Calculated properties

Calculations on ordered Ta$_{0.25}$Nb$_{0.75}$Co$_2$ [P$\bar{4}$m2, tetragonal] with DFT-r2SCAN yield a calculated band gap of 0.00 eV.

With PBE+rVV10L, we obtain for a two-dimensional (2D) nanosheet of P$_2$Te$_2$S an ionization potential of 4.57 eV.

With DFT-PBE, we obtain for SrMn2Sn2 [Cmcm] a lattice constant a of 4.930 Å, a lattice constant b of 14.64 Å and a lattice constant c of 6.875 Å.

With DFT (LDA), we obtain for SrCaVO$_4$ [I4mm, tetragonal] (+1.5% shear deformation between [110] and [001]) a density of states within about 0.2 eV of the Fermi level of 0.329 states/eV per atom, a spin polarisation near the Fermi level of 70.01 %, a largest spin moment on one atom of 0.531 μB, an energy relative to the unstrained cell of 0.626 meV/atom and a shear stress of 1.131 GPa.

Calculations on AlWCo$_6$ [P$\bar{6}$m2, hexagonal] with PET-OMat-S (machine-learned potential) yield a lowest optical phonon at the zone centre (negative if imaginary) of 106.9 cm⁻¹.

With GLLB-SC, we obtain for ZrTi$_2$GeO$_8$ [P2, monoclinic] ([010] axis strained uniaxially by +1.5%) an electron effective mass of 1.62 m_e.

Calculations on TaNb$_2$P$_3$ [P$\bar{3}$m1, trigonal] with DFT-PBE yield a formation energy of -0.59 eV/atom.

Calculations on Ba2TiSnO6 [P4/mmm] with DFT-HSE06 yield a calculated band gap of 3.66 eV.

With PW91, we obtain for Ti6BSi2 [P-62m] (+3% shear strain between [1-100] and [0001]) (remark: doubtful: it includes the strain energy of another functional's geometry) an energy relative to the unstrained cell of 4.979 meV/atom.

Calculations on NaAuTe [P63/mmc] (-0.5% uniaxial strain along [0001]) with MACE-MPA-0 (machine-learned potential) yield a lowest optical phonon at the zone centre (negative if imaginary) of 14.88 cm⁻¹.

Calculations on Ti$_2$TaWAl$_8$ [Imm2, orthorhombic] with DFT-PBEsol yield a lattice constant a of 3.884 Å, a lattice constant b of 7.878 Å, a lattice constant c of 12.11 Å, a density of 6.063 g/cm³, a mean distance to the nearest neighbour of 2.678 Å and a shortest distance from Ta to its first shell of neighbours of 2.714 Å.

With DFT-PBEsol, we obtain for Mo$_3$Ru$_6$Co [P3m1, trigonal] ((0001) biaxial strain, ε$_∥$ = -2.25%, ε$_⊥$ = 0) a density of states within about 0.2 eV of the Fermi level of 0.966 states/eV per atom, a spin polarisation near the Fermi level of 1.45 %, a largest spin moment on one atom of 1.181 μB, an energy relative to the unstrained cell of 33.09 meV/atom and a mean in-plane stress, positive in tension of -18.29 GPa.

With DFT-PBEsol, we obtain for ordered Zn$_{0.5}$Hg$_{0.5}$S [P3m1, trigonal] a volume of 22.2 Å³/atom.

With DFT-PBE, we obtain for CaTa$_2$O$_6$ [Fm$\bar{3}$m, cubic] a Poisson's ratio (Hill average) of 0.274, a longitudinal speed of sound in a polycrystal of 7.234 km/s, a transverse speed of sound in a polycrystal of 4.039 km/s and an elastic Debye temperature of 557.1 K.

Calculations on NaCl-type SrTe (-1.5% biaxial strain parallel to (001)) with SCAN (remark: doubtful) yield an electron effective mass of 0.35 m_e.

With PW91, we obtain for SnGe [F-43m] a bulk modulus of 44 GPa.

Calculations on Fe$_2$PtCo [Pmmm, orthorhombic] with DFT-r2SCAN (remark: doubtful: it includes the strain energy of another functional's geometry) yield a formation energy of -0.15 eV/atom.

Experiment gives unstrained LaAlO3 (R-3c) a band gap of 5.6 eV (single crystal, optical measurement). Calculations on LaAlO3 [I4/mcm] (+4.5% shear strain between [110] and [001]) with DFT (LDA) yield a calculated smallest direct gap of 3.528 eV.

In the lab, SiO2 (P42/mnm) shows a volume of 7.75 Å³/atom (diffraction). With DFT (LDA), we obtain for stishovite (SiO$_2$) a volume of 7.7 Å³/atom.

Calculations on ZrSi$_5$C$_6$ [P3m1, trigonal] with DFT (LDA) (remark: doubtful: it includes the strain energy of another functional's geometry) yield a formation energy of -0.14 eV/atom.

With PBE0, we obtain for MnPS$_3$ [C2/m, monoclinic] ([010] axis strained uniaxially by +2.25%) a magnetic moment of 0.00 μB/atom.

With DFT-PBEsol, we obtain for PdAg4Cd2In [R-3m] (at 6 GPa) a density of states within about 0.2 eV of the Fermi level of 0.276 states/eV per atom.

With PET-OMAD-S+D3(BJ) (machine-learned potential), we obtain for ordered Mg$_{0.5}$Zn$_{0.5}$SiN$_2$ [P2$_1$, monoclinic] ([100] axis strained uniaxially by +0.8%) an energy relative to the unstrained cell of 0.576 meV/atom and a uniaxial stress, positive in tension of 2.252 GPa.

With DFT-PBEsol, we obtain for Cd4Hg2SeTe5 [P3m1] (+2.4% biaxial strain in the (0001) plane) a volume of 34.2 Å³/atom.